optB88-vdW predicts that AlB₂N₃ (#36) has a mean atomic volume of 7.4 Å^3/atom.

GGA-PBEsol predicts that scheelite-type BaWO4 (I41/a) (-1% biaxial strain in the (001) plane) has a mean atomic volume of 16.3 Å^3/atom.

r²SCAN+rVV10 predicts that ScSnSbTe₄ (#160) has a mean atomic volume of 31.3 Å^3/atom.

GGA-PBEsol gives Ag (Fm-3m) a mean atomic volume of 16.7 Å^3/atom. As measured, Ag (Fm-3m) has a volume of 17.05 Å³/atom (293 K, diffraction).

GGA-PBEsol predicts that wurtzite InAs (P63mc) (-0.8% uniaxial strain along [0001]) has a mean atomic volume of 28.1 Å^3/atom. Experiment gives unstrained InAs (F-43m) a volume of 27.79 Å³/atom (diffraction).

PET-MAD-S 1.6+D3(BJ) (machine-learned potential) predicts that tricalcium tungstate (#12) (+1.5% [100] uniaxial strain) has a mean atomic volume of 13.0 Å^3/atom. In experiments on unstrained Ca3WO6 (P21/c), the volume is 12.91 Å³/atom (diffraction).

r²SCAN+SOC predicts that Cd₃Hg₂SSe₄ (#160) has a mean atomic volume of 28.3 Å^3/atom.

r²SCAN+D3(BJ)-ATM gives KRb2Cu3As2 (R-3m) a mean atomic volume of 25.9 Å^3/atom.

HSE predicts that NaAg₄Cl₅ (#139) (+0.75% [001] uniaxial strain) has a mean atomic volume of 22.1 Å^3/atom.

optB86b-vdW gives Mg₂LaAg (#216) a mean atomic volume of 24.1 Å^3/atom.

r²SCAN+rVV10 predicts that Sn₂Ge₂SSe₃ (#6) (+3% (001) biaxial strain) has a mean atomic volume of 25.8 Å^3/atom.

SevenNet-0 (machine-learned potential) predicts that SrAg₂GaSi (#107) has a mean atomic volume of 21.6 Å^3/atom.

r²SCAN gives Cs₂CaMnBr₆ (#164) a mean atomic volume of 35.7 Å^3/atom.

PET-OMat-S (machine-learned potential) predicts that In₂Ga₄P₃Sb₃ (#156) has a mean atomic volume of 27.2 Å^3/atom.

rev-vdW-DF2 gives SrCaBi₂O₆ (#146) (-1.5% (101̄0) biaxial strain) a mean atomic volume of 15.6 Å^3/atom.

MS-B86bl gives Hf₄AgCu (#123) a mean atomic volume of 19.3 Å^3/atom.

PET-OMat-S (machine-learned potential) gives KAuSe2 (P4/mbm) a mean atomic volume of 29.2 Å^3/atom. Measurements on it find a volume of 27.16 Å³/atom (diffraction).

DFT-LDA predicts that AuAlS₂ (#166) has a mean atomic volume of 18.6 Å^3/atom.

vdW-DF-cx gives TiSi4C5 (P3m1) a mean atomic volume of 10.9 Å^3/atom.

HSE gives TaV₂SiC₄ (#156) (+1% (101̄0) biaxial strain) a mean atomic volume of 11.7 Å^3/atom.

HISS predicts that Sc2IrPd (P4/mmm) has a mean atomic volume of 17.2 Å^3/atom.

GGA-PBEsol predicts that Zr₃MoPt₂Si₃ (#38) has a mean atomic volume of 16.2 Å^3/atom.

PET-OMAD-S (machine-learned potential) predicts that TiN (Pm-3m) has a mean atomic volume of 11.3 Å^3/atom. As measured, TiN (Fm-3m) has a volume of 9.49 Å³/atom (diffraction).

GGA-PBEsol predicts that YSc₂In₂N₅ (#12) has a mean atomic volume of 12.4 Å^3/atom.

PET-OMat-S (machine-learned potential) gives ordered MgS₀.₂₅Se₀.₇₅ (#221) (-0.5% [001] uniaxial strain) a mean atomic volume of 20.1 Å^3/atom.

HSE gives LaNiSb2 (P4/nmm) (+1% biaxial strain in the (110) plane) a mean atomic volume of 24.6 Å^3/atom.

DFT-LDA gives SrPtGe₃ (#107) (external pressure of 5 GPa) a mean atomic volume of 19.0 Å^3/atom.

B1WC gives ordered SnTe₀.₅S₁.₅ (#166) a mean atomic volume of 25.3 Å^3/atom.

HSEsol predicts that NiSbTe (#31) has a mean atomic volume of 21.0 Å^3/atom.

r²SCAN predicts that RbGeSbI₆ (#149) has a mean atomic volume of 47.1 Å^3/atom.

PET-OMAD-S (machine-learned potential) gives Ba2La2Te3S (Cm) a mean atomic volume of 34.0 Å^3/atom.

SevenNet-l3i5 (machine-learned potential) predicts that YScSb (#129) has a mean atomic volume of 25.9 Å^3/atom.